Task: estimate the vdW-DF-cx result for Li<sub>5</sub>O<sub>5</sub>Ta [C2/m].
Answer: volume per atom 10 Å³/atom

Q: What does PBE+D3(BJ) give for Ga<sub>4</sub>SSe<sub>3</sub> [P3m1]?
A: The formation energy is -0.6 eV per atom.

Q: What does DFT (r2SCAN) give for O<sub>6</sub>Pb<sub>2</sub>SnZr [Pmm2] ([100] axis strained uniaxially by +1.5%)?
A: The lattice constant a is 4.199 Å, the lattice constant b is 5.797 Å, the c-axis lattice parameter is 5.893 Å, the density is 8.338 g/cc, the mean NN distance is 2.113 Å and the shortest Zr nearest-neighbour distance is 2.033 Å.

Task: estimate the DFT (LDA) result for In2BrI [Cm] (-2% biaxial strain in the (001) plane).
Answer: volume per atom 30 Å³/atom

Task: estimate the GFN1-xTB (tight binding) result for 4H-Si [P63/mmc].
Answer: isotropic shear modulus μ (Hill approximation) 45.63 GPa, Hill-averaged Young's modulus 115.8 GPa, C<sub>11</sub> 150.6 GPa, C<sub>12</sub> 55.63 GPa, C<sub>13</sub> 43.02 GPa and C<sub>33</sub> 166.4 GPa
Experimentally, Si (Fd-3m) has a shear modulus of 66.2 GPa and a Young's modulus of 165 GPa.

Task: estimate the DFT (LDA) result for zirconium nitride [P6<sub>3</sub>/mmc] ([11-20] axis strained uniaxially by +1.5%).
Answer: density of states within about 0.2 eV of the Fermi energy 0.254 states/eV per atom, strain energy 3.425 meV atom⁻¹ and axial stress under uniaxial loading (tensile positive) 6.538 GPa

Q: What does rigid-ion Morse (force field) give for pyrite-type germanium dioxide (external pressure of 6 GPa)?
A: The volume per atom is 9 Å³/atom.
Experiment gives GeO2 (P42/mnm) at ambient pressure a volume of 9.26 Å³/atom (diffraction).

Q: What does DFT-PBEsol give for alpha-quartz-type gallium arsenate?
A: The formation energy is -1.5 eV per atom.
In the lab, GaAsO4 (P3121) shows a formation enthalpy of -240.6 kcal/mol (298 K).

Task: estimate the DFT (r2SCAN) result for Ga<sub>2</sub>Pd<sub>2</sub>Sm [I4/mmm].
Answer: density of states within about 0.2 eV of the Fermi energy 1.412 states/eV per atom, spin polarisation of the electronic states near the Fermi level 58.59 % and maximum site-projected spin moment 5.323 Bohr magnetons

Q: What does MACE-MPA-0 (machine-learned potential) give for R-niobium pentoxide (remark: doubtful: it includes the strain energy of another functional's geometry)?
A: The ΔE relative to C2/c is -25.43 meV atom⁻¹.

Task: estimate the MACE-MPA-0+D3(BJ) (machine-learned potential) result for ZnSiO3 [C2/m] (remark: without LO-TO splitting).
Answer: highest-frequency Γ mode without LO–TO splitting 966 1/cm

Task: estimate the DFT (LDA) result for InN<sub>3</sub>ScY [Cm] ([001], [010] shear strain component = +3%).
Answer: CBM effective mass 0.35 m_e